Calculated properties

crystal & symmetry & case & method & remark & heat of formation [eV/atom] & measured \\
\hline
mcconnellite (copper(I) chromite) & - & - & r²SCAN+U & - & -1.75 & formation enthalpy -670.8 kJ/mol (delafossite 3R, powder, 298 K, third-law analysis of literature emf data with measured heat capacity) \\
tetragonal cerium dicarbide & #139 & - & PBE+D3 & - & -0.14 & formation enthalpy -97.1 kJ/mol, or -0.335 eV/atom (tetragonal, 298 K) \\
cubic CaTiO3 & Pm-3m & - & vdW-DF3-opt2 & - & -3.33 & CaTiO3 (Pnma): formation enthalpy -1660.6 kJ/mol (298 K) \\
α-TiPt & - & - & r²SCAN+rVV10, corrected for spin-orbit coupling & - & -0.99 & - \\
A15 triniobium aluminide & #223 & - & PET-MAD (a learned potential that was trained on r²SCAN), at its own relaxed structure and not DFT's & - & -0.23 & formation enthalpy -77 kJ/mol (powder, 298 K, Knudsen effusion vapour pressure) \\
C15 ZrMo$_{2}$ & - & structure relaxed at the r²SCAN level & RPA & from hcp Zr & -0.13 & formation enthalpy -17.4 kJ/mol (powder, high-temperature direct synthesis calorimetry) \\
calcite-type zinc(II) carbonate & - & - & r²SCAN0 & - & -1.64 & formation enthalpy -813 kJ/mol, or -1.69 eV/atom (298 K) \\
alunite (KAl$_{3}$(SO$_{4}$)$_{2}$(OH)$_{6}$) & - & - & HSE06 hybrid DFT & - & -1.92 & formation enthalpy -5169.7 kJ/mol (298.15 K) \\
Ba5Nb4O15 & P-3m1 & - & vdW-DF2 & - & -3.29 & - \\
europium(III) vanadate & #141 & - & revPBE+D3 & - & -2.63 & - \\
spinel ZnGa2O4 & Fd-3m & - & r²SCAN+D4 & - & -2.06 & - \\
Be2C & Fm-3m & - & GGA-PBEsol & - & -0.26 & formation enthalpy -0.4049 eV/atom (298 K) \\
Sr$_{5}$Nb$_{4}$O$_{15}$ & #165 & - & r2SCAN meta-GGA & - & -3.21 & - \\
CeB4 & P4/mbm & - & MS2 & - & -0.61 & - \\
tetragonal BiOBr & P4/nmm & - & r²SCAN+rVV10 & - & -1.29 & formation enthalpy -297 kJ/mol \\
anglesite (PbSO4) & Pnma & - & r²SCAN0 & - & -1.60 & formation enthalpy -918.4 kJ/mol (BaSO4 type, 298 K) \\
Mn15Si26 & I-42d & - & GGA-PBEsol & - & -0.52 & - \\
D022 niobium trialuminide & - & - & AM05 & - & -0.43 & - \\
rhombohedral dibismuth triselenide & #166 & - & r2SCAN meta-GGA & - & -0.43 & formation enthalpy -140.2 kJ/mol, or -0.2906 eV/atom (298 K) \\
cubic niobium(III) nitride & - & - & AM05 & - & -1.08 & NbN (phase not stated): formation enthalpy -56.2 kcal/mol (298 K) \\
Zn$_{2}$PN$_{3}$ & #36 & - & rev-vdW-DF2 & - & -0.47 & - \\
Y$_{5}$Pb$_{3}$ & #193 & - & GGA-PBE & - & -0.60 & formation enthalpy -535.2 kJ/mol (direct isoperibol calorimetry) \\
barium copper sulfide fluoride & #129 & - & r²SCAN+rVV10 & - & -2.31 & - \\
rutile germanium(IV) oxide & - & - & r²SCANh & - & -1.83 & formation enthalpy -580.1 kJ/mol (298.15 K) \\
Cs2CdGe3Se8 & P212121 & - & HSE06 hybrid DFT & - & -0.74 & - \\
cubic Laves phase GdFe$_{2}$ & - & - & r²SCAN+D4 & - & 0.00 & formation enthalpy -35 kJ/mol (at 298 K, by solution calorimetry) \\
α-copper indium selenide & - & - & MS2 & - & -0.37 & formation enthalpy -200 kJ/mol \\
B2 RhGa & #221 & - & GGA-PBEsol & - & -0.70 & formation enthalpy -146 kJ/mol, or -0.759 eV per atom (give or take 0.024, by direct synthesis calorimetry) \\
hexagonal Laves phase NbFe$_{2}$ & - & - & MS2 & - & -0.10 & formation enthalpy -61.505 kJ/mol, or -0.21249 eV/atom (298 K) \\
Mn7SiO12 & I41/acd & - & vdW-DF3-opt2 & - & -1.96 & formation enthalpy -4261 kJ/mol, or -2.208 eV/atom (braunite, powder, 298.15 K, phase equilibrium with third-law analysis) \\
ReSi & P213 & - & PBE+D3 & - & -0.38 & formation enthalpy -52.7 kJ/mol (298 K) \\
tetragonal barium metatitanate & #99 & - & RPBE & - & -2.91 & formation enthalpy -1659.8 kJ/mol, or -3.4405 eV/atom (298 K) \\